Computed values

According to r2SCAN+D3(BJ), orthorhombic C₃H₂₀N₄O₁₀ (No. 42) (remark: without LO-TO splitting) has a top zone-centre optical mode of 3554 1/cm.
At the DFT-r2SCAN level, tetragonal ZrTaSi (No. 139) shows a formation energy per atom of -0.76 eV per atom.
According to DFT-PBEsol, orthorhombic HfTiO₄ (No. 65) has a formation energy per atom of -3.36 eV per atom. Experiment gives HfTiO4 (orthorhombic alpha-PbO2 type, disordered, Pbcn) a formation enthalpy of -2034 kJ/mol (powder, 298 K, oxide-melt solution calorimetry with tabulated oxide enthalpies).
At the EAM (force field) level, tetragonal TiCoCu (No. 107) (remark: doubtful: it relaxed to a cell whose proportions differ from the given one's by over 8%) shows a cell volume per atom of 13.4 Å³ per atom.